Computed values

formula  space group  experiment  functional  remark  formation energy [eV per atom]
Au$_{3}$In$_{5}$Ni$_{3}$Pd  P3m1  -  r2SCAN meta-GGA  -  -0.1
FeGe$_{2}$SeTe$_{2}$  Immm  -  TM  not the ground state; doubtful: it includes the strain energy of another functional's geometry  0.0
Si4CN3  Cmmm  -  revTPSS  doubtful: it includes the strain energy of another functional's geometry  0.2
CoCr$_{4}$Zr  P4/mmm  -  r2SCAN meta-GGA  doubtful  0.2
GaMnRh  Pnma  -  SevenNet-l3i5 (machine-learned potential)  not the ground state  -0.4
YCuGa  C2/m  -  AM05  doubtful: it includes the strain energy of another functional's geometry  -0.5
BiAlCl6  R-3  -  r2SCAN meta-GGA  -  -1.4
Cu$_{4}$GeHf$_{3}$Si  P$\bar{6}$  -  r2SCAN meta-GGA  -  -0.5
Al$_{3}$AuHf$_{3}$Rh$_{2}$  P$\bar{6}$2m  -  DFT-LDA  doubtful: it includes the strain energy of another functional's geometry  -0.8
B$_{2}$CaPb$_{2}$Se$_{6}$  C2/m  -  WC  doubtful: it includes the strain energy of another functional's geometry  -0.5
Ruddlesden-Popper Sr2HfO4  I4/mmm  -  r2SCAN meta-GGA  -  -3.5
AuBa$_{5}$Zn$_{4}$  P4/mmm  -  DFT-LDA  -  -0.2
ordered PbS$_{0.2}$Se$_{0.8}$  Immm  -  r2SCAN meta-GGA  -  -0.7
BMn$_{3}$  I$\bar{4}$2m  -  DFT (PBEsol)  -  -0.4
GeN$_{2}$Ti$_{3}$  P6$_{3}$/mmc  -  SOGGA11  -  -1.4
GaS$_{4}$V$_{2}$  Fd$\bar{3}$m  -  r2SCAN meta-GGA  not the ground state  -1.1
AgAuCu$_{4}$Y$_{6}$  I4/mmm  -  rev-vdW-DF2  doubtful: it includes the strain energy of another functional's geometry  -0.4
Zn4SeSTe2  Aem2  -  PBEsol+D3  doubtful: it includes the strain energy of another functional's geometry  -0.4
Al$_{3}$Fe$_{2}$Ni  P4/mmm  -  DFT-LDA  -  -0.5
Hf$_{2}$NiSi$_{4}$Zr  Pmm2  -  DFT (PBEsol)  -  -0.6
BePb3S4  I-42m  -  PET-OMAD-S (machine-learned potential)  -  -0.4
FrRb$_{2}$SbTe$_{4}$  I$\bar{4}$2m  -  HSE06 hybrid DFT  -  -0.8
AlV$_{4}$  Fmmm  -  PET-OMat-S (machine-learned potential)  -  -0.1
ferruccite (NaBF4)  Cmcm  formation enthalpy -1843 kJ/mol (298 K, reaction calorimetry)  DFT-LDA  -  -3.1